With MACE-MPA-0 (machine-learned potential), we obtain for LuOF (lutetium oxyfluoride) in R-3m a polycrystalline shear modulus in the Voigt-Reuss-Hill approximation of 74.08 GPa, a Young's modulus (Voigt–Reuss–Hill average) of 190.6 GPa, an elastic stiffness coefficient c11 of 251.7 GPa, an elastic stiffness coefficient c12 of 98.54 GPa, an elastic stiffness coefficient c13 of 105.3 GPa and an elastic stiffness coefficient c33 of 220.2 GPa.
Calculations on Ta6FeSb2 in P-62m with r2SCAN-L yield a mean atomic volume of 18.0 Å³/atom.
With r2SCAN, we obtain for Ta4RhSi in I422 a density of states within about 0.2 eV of the Fermi energy of 0.792 states/eV per atom, a polycrystalline shear modulus in the Voigt-Reuss-Hill approximation of 93.25 GPa, a Young's modulus (Voigt–Reuss–Hill average) of 246.7 GPa, an elastic stiffness coefficient c11 of 334.6 GPa, an elastic stiffness coefficient c12 of 202.2 GPa and an elastic stiffness coefficient c13 of 162.2 GPa.
With HSE06, we obtain for B4P3As in I-42m a theoretical lowest direct bandgap of 2.062 eV.
With MACE-MPA-0 (machine-learned potential), we obtain for MoWRu2Ni4Si10 in C2 a bulk elastic modulus of 168 GPa.
With HSEsol, we obtain for AgIn5 in I4/mcm a theoretical VBM–CBM gap of 0.00 eV.
With HSE06, we obtain for HfNb2Ga4 in Immm a theoretical VBM–CBM gap of 0.00 eV.
As measured, KSbF4 (Pmmn) has a volume of 17.86 Å³/atom (diffraction). Calculations on KSbF4 in C2 with PBEsol yield a mean atomic volume of 17.9 Å³/atom.
Calculations on Ag2ZnSiS4 in Pc (+1.5% uniaxial strain along [001], other dimensions held) with MACE-MPA-0 (machine-learned potential) yield a strain energy per atom of 1.233 meV atom⁻¹ and a uniaxial stress (tension positive) of 1.221 GPa.
Calculations on Hg5Se4Te in R3m (-1.5% biaxial strain in the (0001) plane) with HSE06 yield a theoretical VBM–CBM gap of 0.00 eV.
Calculations on Ca6SO2I6 in P-31m with SevenNet-l3i5+D3(BJ) (machine-learned potential) (remark: without LO-TO splitting) yield a top zone-centre optical mode of 285 cm^-1.
With r2SCAN, we obtain for Ga2TeS in R3m a theoretical VBM–CBM gap of 1.08 eV.